1. HfZrWC in P6̄m2, -3% [0001] uniaxial strain, lateral dimensions fixed: TPSS density of states N(E) averaged over approximately EF ± 0.2 eV 0.855 states/eV per atom
2. NbCoAl in Amm2, +1% [010] uniaxial strain, lateral dimensions fixed: GGA-PBEsol density of states N(E) averaged over approximately EF ± 0.4 eV 0.951 states/eV per atom, E_strain 1.309 meV per atom, σ_uniaxial (tensile > 0) 3.365 GPa
3. Sc₂V₂GeSi in P4mm: GGA-PBEsol V/N 16.4 Å³ per atom
4. InSbAl₂N₄ in Pm: PET-MAD-S 1.6 (machine-learned potential) formation energy -0.56 eV per atom
5. ordered W₀.₂₅Mo₀.₇₅Se₂ in Pm: MACE-MPA-0 (machine-learned potential) (remark: doubtful: it includes the strain energy of another functional's geometry) formation energy -0.54 eV per atom
6. α-magnesium bismuthide in P3̄m1: DFT-LDA C44 16.84 GPa, ν (Hill average) 0.326, longitudinal wave velocity of the polycrystalline aggregate 3.310 km s⁻¹, S-wave velocity of the polycrystalline material 1.681 km s⁻¹, θD from elastic constants 186.6 K; vs experiment: longitudinal speed of sound = 3.12 km/s (polycrystal, resonant ultrasound spectroscopy), transverse speed of sound = 1.522 km/s (polycrystal, resonant ultrasound spectroscopy), Debye temperature = 175 K (single crystal, calorimetric, T^3 term of low-temperature heat capacity)
7. InGaAsSb in Pmm2: PET-OMat-S (machine-learned potential) V/N 29.9 Å³ per atom
8. ScAlCO in R3m, under 20 GPa: PET-MAD-S 1.6 (machine-learned potential) V/N 11.8 Å³ per atom; vs experiment: ScAlCO (R-3m) at ambient pressure: volume = 11.55 Å³/atom (293 K, diffraction)
9. monoclinic tungsten trioxide in P2₁/c, (001) biaxial strain, ε∥ = +1.6%, ε⊥ = 0: GGA-PBEsol calculated smallest direct gap 1.242 eV; vs experiment: unstrained WO3 (P21/c): smallest direct gap = 3.5 eV (direct optical gap, photoelectrochemical)
10. YSc2InN4 in I4/mmm: GGA-PBEsol mass per unit volume 5.882 g/cm^3, ⟨dNN⟩ 2.299 Å
11. NbSeTe in P6̄m2: PBE+D3(BJ) (remark: without LO-TO splitting) highest-frequency Γ mode without LO–TO splitting 291 cm⁻¹
12. PbSn in I4̄m2: MACE-MPA-0 (machine-learned potential) formation energy 0.09 eV per atom
13. cubic CoPb₂TeO₆: GGA-PBEsol (remark: not the ground state) density of states N(E) averaged over approximately EF ± 0.2 eV 0.731 states/eV per atom, spin polarisation of the electronic states near the Fermi level -98.34 %, largest atomic spin magnetic moment 2.515 μB; vs experiment: CoPb2TeO6 (monoclinic ordered double perovskite, P21/c): ordered moment = 2.43 μB (for Co, 5 K, neutron powder diffraction)
14. HfSnO₄ in Pnc2: GGA-PBE mass per unit volume 8.061 g/cm^3, ⟨dNN⟩ 2.050 Å, unit-cell edge length a 5.270 Å, unit-cell parameter b 4.888 Å, lattice parameter c 5.777 Å, average of the 7 shortest interatomic distances from the Sn site 2.275 Å
15. In₄Al₂B₂Sb₃As₅ in C2: PET-OMAD-S+D3(BJ) (machine-learned potential) S-wave velocity of the polycrystalline material 2.329 km s⁻¹, θD from elastic constants 268.9 K
16. ZrW₂N₃ in I4/mmm: r2SCAN meta-GGA formation energy -0.48 eV per atom